Simulation summary

monoclinic Pa2N3F (space group C2/m) by r²SCAN shifted to the HSE06 gap => long-wavelength refractive index 2.78, electronic dielectric constant 7.70, n(589 nm) 2.99, long-wavelength refractive-index anisotropy 0.059, optical anisotropy Δn (589 nm) 0.077, Abbe no. 9.5
rhombohedral K3Sc3TiS8 (space group R-3m) by r²SCAN shifted to the HSE06 gap => long-wavelength refractive index 2.39, electronic dielectric constant 5.73, n(589 nm) 2.85, long-wavelength refractive-index anisotropy 0.264, optical anisotropy Δn (589 nm) 0.679, lowest photon energy with direct absorption coefficient α_dir ≥ 1 μm⁻¹ 2.08 eV
orthorhombic AgGaP2S6 (space group Pbca) by r²SCAN+rVV10 shifted to the HSE06 gap => long-wavelength refractive index 2.37, electronic dielectric constant 5.60, n(589 nm) 2.48, long-wavelength refractive-index anisotropy 0.141, optical anisotropy Δn (589 nm) 0.165, Abbe no. 16
orthorhombic NaPbClF2 (space group Cmcm) by r²SCAN shifted to the HSE06 gap with spin–orbit coupling => long-wavelength refractive index 1.81, electronic dielectric constant 3.28, n(589 nm) 1.86, long-wavelength refractive-index anisotropy 0.054, optical anisotropy Δn (589 nm) 0.063, Abbe no. 26
triclinic CrO(SeO4) (space group P-1) by r²SCAN shifted to the HSE06 gap => long-wavelength refractive index 3.32, electronic dielectric constant 11.0, long-wavelength refractive-index anisotropy 2.950, optical anisotropy Δn (589 nm) 1.852, lowest photon energy with direct absorption coefficient α_dir ≥ 1 μm⁻¹ 1.08 eV, theoretical absorption onset energy minus bandgap 0.01 eV
trigonal Na3RuO5 (space group P3121) by r²SCAN shifted to the HSE06 gap => long-wavelength refractive index 2.20, electronic dielectric constant 4.82, n(589 nm) 3.51, long-wavelength refractive-index anisotropy 0.099, optical anisotropy Δn (589 nm) 1.489, lowest photon energy with direct absorption coefficient α_dir ≥ 1 μm⁻¹ 2.09 eV
AgTaO3 (space group R-3) by r²SCAN shifted to the HSE06 gap => long-wavelength refractive index 2.10, electronic dielectric constant 4.41, n(589 nm) 2.16, long-wavelength refractive-index anisotropy 0.048, optical anisotropy Δn (589 nm) 0.044, Abbe no. 28
monoclinic C10H14ClN3O2 (space group Cc) by r²SCAN+rVV10 shifted to the HSE06 gap => long-wavelength refractive index 1.81, electronic dielectric constant 3.27, n(589 nm) 1.88, long-wavelength refractive-index anisotropy 0.483, optical anisotropy Δn (589 nm) 0.588, Abbe no. 14
orthorhombic Sr2BiAlS5 (space group Cmc21) by r²SCAN shifted to the HSE06 gap with spin–orbit coupling => long-wavelength refractive index 2.52, electronic dielectric constant 6.37, n(589 nm) 2.79, long-wavelength refractive-index anisotropy 0.077, optical anisotropy Δn (589 nm) 0.127, lowest photon energy with direct absorption coefficient α_dir ≥ 1 μm⁻¹ 2.44 eV
orthorhombic Rb2OsBr2Cl4 (space group Fmmm) by r²SCAN+rVV10 shifted to the HSE06 gap => long-wavelength refractive index 1.96, electronic dielectric constant 3.84, n(589 nm) 2.10, long-wavelength refractive-index anisotropy 0.111, optical anisotropy Δn (589 nm) 0.218, lowest photon energy with direct absorption coefficient α_dir ≥ 1 μm⁻¹ 2.68 eV
tetragonal CuAlSnSe4 (space group I-4) by r²SCAN+rVV10 shifted to the HSE06 gap => long-wavelength refractive index 2.78, electronic dielectric constant 7.72, n(589 nm) 3.32, long-wavelength refractive-index anisotropy 0.007, optical anisotropy Δn (589 nm) 0.077, lowest photon energy with direct absorption coefficient α_dir ≥ 1 μm⁻¹ 1.67 eV
orthorhombic Fr2PtSe2 (space group Immm) by r²SCAN+rVV10 shifted to the HSE06 gap => long-wavelength refractive index 2.45, electronic dielectric constant 6.01, n(589 nm) 2.68, long-wavelength refractive-index anisotropy 0.561, optical anisotropy Δn (589 nm) 0.800, lowest photon energy with direct absorption coefficient α_dir ≥ 1 μm⁻¹ 2.51 eV
monoclinic Ga2Te2S (space group Cc) by r²SCAN+rVV10 shifted to the HSE06 gap => long-wavelength refractive index 2.77, electronic dielectric constant 7.65, n(589 nm) 3.07, long-wavelength refractive-index anisotropy 0.078, optical anisotropy Δn (589 nm) 0.141, lowest photon energy with direct absorption coefficient α_dir ≥ 1 μm⁻¹ 2.55 eV
C6H7N3O (space group C2/c) by r²SCAN+rVV10 shifted to the HSE06 gap => long-wavelength refractive index 1.83, electronic dielectric constant 3.37, n(589 nm) 1.90, long-wavelength refractive-index anisotropy 0.266, optical anisotropy Δn (589 nm) 0.320, Abbe no. 15
C12H10Cl2CuN2O5 (space group P-1) by r²SCAN+rVV10 shifted to the HSE06 gap => long-wavelength refractive index 1.84, electronic dielectric constant 3.37, n(589 nm) 1.90, long-wavelength refractive-index anisotropy 0.441, optical anisotropy Δn (589 nm) 0.507, Abbe no. 18
monoclinic HgHfGeO5 (space group C2/c) by r²SCAN shifted to the HSE06 gap => long-wavelength refractive index 1.94, electronic dielectric constant 3.75, n(589 nm) 1.98, long-wavelength refractive-index anisotropy 0.152, optical anisotropy Δn (589 nm) 0.166, Abbe no. 29
C11H12F3NO2 (space group P21) by r²SCAN+rVV10 shifted to the HSE06 gap => long-wavelength refractive index 1.65, electronic dielectric constant 2.71, n(589 nm) 1.67, long-wavelength refractive-index anisotropy 0.111, optical anisotropy Δn (589 nm) 0.121, Abbe no. 32
rhombohedral ordered Bi2Te1.5Se1.5 (space group R3m) by r²SCAN+rVV10 shifted to the HSE06 gap => long-wavelength refractive index 4.47, electronic dielectric constant 20.0, n(589 nm) 6.42, long-wavelength refractive-index anisotropy 0.274, optical anisotropy Δn (589 nm) 1.291, lowest photon energy with direct absorption coefficient α_dir ≥ 1 μm⁻¹ 0.89 eV
Fr2InBr5 (space group I4mm) by r²SCAN+rVV10 shifted to the HSE06 gap => long-wavelength refractive index 1.77, electronic dielectric constant 3.13, n(589 nm) 1.81, long-wavelength refractive-index anisotropy 0.044, optical anisotropy Δn (589 nm) 0.052, Abbe no. 26
LiIO3 (space group Pna21) by r²SCAN shifted to the HSE06 gap => long-wavelength refractive index 1.86, electronic dielectric constant 3.45, n(589 nm) 1.90, long-wavelength refractive-index anisotropy 0.195, optical anisotropy Δn (589 nm) 0.211, Abbe no. 31 [observed: LiIO3 (P63): electronic permittivity = 3.06 (along c, measured optical dielectric tensor); LiIO3 (hexagonal, P63): refractive index = 1.883 (at 633 nm); LiIO3 (α, P63): size of the birefringence = 0.15 (single crystal, approximate, no - ne)]
triclinic C10H10BCl3CuF4N2S2 (space group P-1) by r²SCAN+rVV10 shifted to the HSE06 gap => long-wavelength refractive index 1.77, electronic dielectric constant 3.15, n(589 nm) 1.82, long-wavelength refractive-index anisotropy 0.188, optical anisotropy Δn (589 nm) 0.214, Abbe no. 18
tetragonal AgMg2GaSe4 (space group I-42m) by r²SCAN+rVV10 shifted to the HSE06 gap => long-wavelength refractive index 2.34, electronic dielectric constant 5.46, n(589 nm) 2.50, long-wavelength refractive-index anisotropy 0.042, optical anisotropy Δn (589 nm) 0.051, lowest photon energy with direct absorption coefficient α_dir ≥ 1 μm⁻¹ 2.63 eV
triclinic C10H8N2O4Zn (space group P-1) by r²SCAN+rVV10 shifted to the HSE06 gap => long-wavelength refractive index 1.83, electronic dielectric constant 3.34, n(589 nm) 1.89, long-wavelength refractive-index anisotropy 0.294, optical anisotropy Δn (589 nm) 0.322, Abbe no. 17
tetragonal Sr2BiTaO6 (space group P4mm) by r²SCAN shifted to the HSE06 gap with spin–orbit coupling => long-wavelength refractive index 2.18, electronic dielectric constant 4.74, n(589 nm) 2.42, long-wavelength refractive-index anisotropy 0.245, optical anisotropy Δn (589 nm) 0.640, lowest photon energy with direct absorption coefficient α_dir ≥ 1 μm⁻¹ 2.33 eV